DFT results

MACE-MPA-0 (machine-learned potential) gives hexagonal Pd3Ir3GeSi2 [P-6] an incompressibility of 216 GPa.
PET-OMat-S (machine-learned potential) gives Nb2AsP [Cm] an incompressibility of 173 GPa.
MACE-MPA-0 (machine-learned potential) gives hexagonal KMgBO3 [P6_3/mmc] an incompressibility of 93 GPa.
MACE-MPA-0 (machine-learned potential) gives B1 lead selenide an incompressibility of 44 GPa. Experimentally, it has a bulk modulus of 47.9 GPa (rock salt, 298 K, high-pressure neutron powder diffraction).
PBE+D3(BJ) gives MgHgI4 [P-4m2] an incompressibility of 13 GPa.
PET-OMAD-S (machine-learned potential) predicts that YS [Fm-3m] (on the lattice of ScS) has an incompressibility of 196 GPa.
MACE-MPA-0 (machine-learned potential) predicts that tetragonal Fe2Co2Pd [I4mm] (remark: doubtful: it relaxed to a cell whose proportions differ from the given one's by over 8%) has an incompressibility of 177 GPa.
PBE+D3(BJ) gives rhombohedral indium phosphide (InP) [R-3m] an incompressibility of 58 GPa. As measured, InP (F-43m) has a bulk modulus of 71 GPa (from measured elastic constants).